ordered Mg0.5Zn0.5O in P4/mmm, -2.25% biaxial strain parallel to (100) by PBE -> ε(0) 16.1
CdZn2O3 in Imm2, +1.5% biaxial strain parallel to (100) by PBE (remark: doubtful: the gap is so narrow that the bands may be crossed or inverted) -> calculated Eg^dir 0.091 eV
Ag5PS4Cl2 in Amm2, applied [001]–[100] shear of +2.25% by PBEsol (remark: without LO-TO splitting) -> highest phonon wavenumber at q = 0 (without LO–TO splitting) 500 cm⁻¹
Bi3AlN4 in P-43m by PBEsol (remark: doubtful: it includes the strain energy of another functional's geometry) -> E_f 0.43 eV atom⁻¹
Au4BN2Cl in P4/mmm by PBEsol -> E_f 0.53 eV atom⁻¹
Cd2SeSO8 in Amm2, +1.6% biaxial strain parallel to (001) by CHGNet 0.3.0+D3(BJ) (machine-learned potential) -> strain energy 2.398 meV atom⁻¹, average in-plane normal stress (+ tensile, − compressive) 1.651 GPa
TiSi3O8 in P3m1, +1.2% axial strain in the [1-100] direction by rigid-ion Morse (force field) -> strain energy 0.979 meV atom⁻¹, tension-positive uniaxial stress 1.428 GPa
Al6Te2Se3S in Cm by r2SCAN+D3(BJ) (remark: doubtful) -> conduction-band effective mass 0.48 m0
1T-SnSe2 in P-3m1, +4.5% shear strain between [1-100] and [11-20] by r2SCAN+D3(BJ) -> calculated band gap 0.42 eV; vs experiment: unstrained SnSe2 (CdI2 type (C6), P-3m1): band gap = 1.0 eV (indirect)
TlPbI3 in Cmcm by PBE (remark: without LO-TO splitting) -> highest phonon wavenumber at q = 0 (without LO–TO splitting) 97 cm⁻¹
chalcopyrite LiInTe2, +1.5% biaxial strain parallel to (001) by PBE -> calculated band gap 1.38 eV; vs experiment: unstrained LiInTe2 (tetragonal, I-42d): band gap = 1.5 eV (direct)
Li2HfMoO6 in R3 by PBE (remark: doubtful: it includes the strain energy of another functional's geometry) -> E_f -2.43 eV atom⁻¹
monoclinic In2Ge2O7, +3% biaxial strain parallel to (001) by PBEsol -> atomic volume 13.4 Å³ per atom; vs experiment: unstrained In2Ge2O7 (C2/m): volume = 12.73 Å³/atom (300 K, diffraction)
FeCoPd2 in Fm-3m by r2SCAN -> atomic volume 13.6 Å³ per atom
ordered Ba0.5Ca0.5TiO3 in P4/mmm by r2SCAN -> a-axis lattice constant 3.931 Å, c-axis lattice parameter 7.848 Å, density ρ 5.055 g cm⁻³, average nearest-neighbor distance 2.107 Å, shortest center-to-vertex distance in the Ba coordination polyhedron 2.779 Å, maximum first-shell Ba–neighbour separation r_max 2.854 Å
NdPd2Si2 in I4/mmm by PBEsol -> calculated band gap 0.00 eV
rock-salt AlAs in Fm-3m by WC -> DOS near EF (about ±0.2 eV) 0.396 states/eV per atom, Fermi-surface average of vF 7.404 10⁵ m/s
Ni2GeSi in Pmm2, +2.4% uniaxial strain along [001] by MACE-MPA-0 (machine-learned potential) -> atomic volume 12.5 Å³ per atom
Co2Ni3Si10 in Immm by r2SCAN -> E_f -0.42 eV atom⁻¹
ordered ZnSe0.5Te0.5 in P3m1 by Stillinger-Weber (force field) -> atomic volume 25.6 Å³ per atom
CoPt3Ni2Cu6 in Pmm2, -2.4% biaxial strain in the (100) plane by PBEsol -> total magnetic moment per atom 0.15 μB/atom
Y2ScInN4 in R3m by r2SCAN -> atomic volume 13.3 Å³ per atom
MnNiBi2 in P-3m1 by SevenNet-l3i5 (machine-learned potential) -> elastic tensor component C44 39.17 GPa, VRH Poisson's ratio 0.339, aggregate compressional wave velocity VP 3.312 km s⁻¹, aggregate shear-wave velocity VS 1.636 km s⁻¹, Debye temperature ΘD from the average sound velocity 196.2 K
α-MoB2 in P6/mmm by SCAN -> atomic volume 8.7 Å³ per atom; vs experiment: volume = 8.36 Å³/atom (diffraction)
TiMoSe4 in Imma by PET-MAD-S 1.6 (machine-learned potential) -> G_VRH 45.28 GPa, Hill-averaged Young's modulus 108.0 GPa, VRH Poisson's ratio 0.193, aggregate compressional wave velocity VP 4.450 km s⁻¹, aggregate shear-wave velocity VS 2.745 km s⁻¹, Debye temperature ΘD from the average sound velocity 325.9 K
ZrMoN2 in P-6m2 by PBE -> E_f -0.86 eV atom⁻¹
WTiN in Pmn21 by PET-OMat-S (machine-learned potential) -> G_VRH 126.8 GPa, Hill-averaged Young's modulus 326.9 GPa, VRH Poisson's ratio 0.290, aggregate compressional wave velocity VP 6.194 km s⁻¹, aggregate shear-wave velocity VS 3.370 km s⁻¹, Debye temperature ΘD from the average sound velocity 486.4 K
Ga4Cl7 in R-3m by PET-OMAD-S (machine-learned potential) -> atomic volume 26.1 Å³ per atom
Ag3Sb in Pmm2, -1% biaxial strain parallel to (100) by r2SCAN -> atomic volume 19.6 Å³ per atom; vs experiment: unstrained Ag3Sb (Pmm2): volume = 18.69 Å³/atom (diffraction)
chalcopyrite AgGaSe2 by HSE06@PBE -> calculated Eg^dir 1.215 eV; vs experiment: band gap = 1.8 eV (powder, optical band gap)
MgSnCSe in R3m by rSCAN -> atomic volume 21.8 Å³ per atom
CaBi2O4 in R3m by PBE0@PBE -> calculated band gap 3.12 eV